Computed values

rutile germanium dioxide, -1.6% uniaxial strain along [100] by DFT (PBEsol) (remark: without LO-TO splitting) -> highest phonon wavenumber at q = 0 (without LO–TO splitting) 834 cm^-1 [experiment: unstrained GeO2 (rutile, P42/mnm): highest zone-centre phonon = 870 cm⁻¹ (single crystal, nonpolarized backscattering Raman)]
cubic Ba₄Bi₃ (I4̄3d) by r2SCAN+rVV10 (remark: doubtful) -> density of states within about 0.4 eV of the Fermi energy 0.626 states/eV per atom
monoclinic VNbMo₂ (P2/m) by DFT (PBEsol) -> ⟨d⟩ from the V site to its 8 NNs 2.696 Å
orthorhombic SnC₂O₆ (C222) by PBE+D3 -> orientationally averaged effective hole mass (harmonic average) 2.496 m0